{"compound": "AlAs (aluminum arsenide)", "system": "(110) thin film, with a thickness of about 10 Å", "method": "DFT (PBE)", "ionization potential [eV]": 5.33}
{"compound": "W2CrMoO12", "space_group": "Cm, No. 8", "system": "two-dimensional (2D) nanosheet, 2-layer slab", "method": "vdW-DF-C09", "remark": "doubtful", "ionization potential [eV]": 7.12}
{"compound": "NaNCO(11-20) surface", "space_group": "R3m, No. 160", "system": "3.5 Å thick film", "method": "DFT (r2SCAN)", "ionization potential [eV]": 6.90}
{"compound": "Hf3ZrS8", "space_group": "P2/m, No. 10", "system": "two-dimensional (2D) nanosheet, 1 monolayer", "method": "rev-vdW-DF2", "ionization potential [eV]": 6.62}
{"compound": "γ-cesium lead iodide(010) surface", "system": "7.3 Å thick film", "experiment": "CsPbI3 (orthorhombic perovskite, Pnma): ionisation energy = 6.25 eV (film, UPS with fitted band onset)", "method": "DFT (PBE)", "ionization potential [eV]": 6.16}
{"compound": "MgZnO2", "space_group": "P3m1", "system": "(11-20) surface, 8.2 Å film", "method": "DFT (PBEsol)", "ionization potential [eV]": 5.76}
{"compound": "InGaSb2(11-20) surface", "space_group": "P3m1, No. 156", "system": "8.9 Å thick film", "method": "hybrid DFT (HSE06)", "ionization potential [eV]": 5.11}
{"compound": "HfO2", "space_group": "P42/nmc", "system": "(100) surface, 3.6 Å film", "method": "DFT (PBE)", "ionization potential [eV]": 6.16}